Simulation summary

When ordered Ba0.5Ca0.5ZrO3 in Fm-3m is calculated with PBEsol, the νH is 0.260, the speed of sound (longitudinal, polycrystalline) is 7.400 km/s, the aggregate shear-wave velocity VS is 4.214 km/s and the Debye temperature from elastic constants is 574.9 K.
When cubic AlN in F-43m is calculated with r2SCAN+D4, the νH is 0.242, the Vickers hardness (empirical model) is 20.32 GPa, the speed of sound (longitudinal, polycrystalline) is 10.95 km/s, the aggregate shear-wave velocity VS is 6.392 km/s and the Debye temperature from elastic constants is 969.1 K. When AlN (P63mc) is measured, the Poisson's ratio is 0.24 (ceramic), the longitudinal speed of sound is 10800 m/s, or 10.8 km/s, the transverse speed of sound is 6.4 km/s (from the single-crystal elastic constants) and the Debye temperature is 967 K (from elastic constants, from the measured elastic constants of Gerlich). When AlN (hexagonal, P63mc) is measured, the microindentation hardness is 12 GPa.
We ran PBEsol on BaTiO3 in Pm-3m (on the lattice of PbTiO3) and found that its νH is 0.245, its speed of sound (longitudinal, polycrystalline) is 7.757 km/s, its aggregate shear-wave velocity VS is 4.506 km/s and its Debye temperature from elastic constants is 649.1 K. Measurements on unstrained BaTiO3 (P4mm) find a Poisson's ratio of 0.3 (ceramic, approximate value), a longitudinal speed of sound of 5.65 km/s (293 K, sample density 5.5 g/cm3) and a transverse speed of sound of 3.03 km/s (density 5.5 g/cm3).
When cubic perovskite O3PbSn in Pm-3m is calculated with PBEsol, the νH is 0.265, the speed of sound (longitudinal, polycrystalline) is 5.429 km/s, the aggregate shear-wave velocity VS is 3.068 km/s and the Debye temperature from elastic constants is 423.0 K.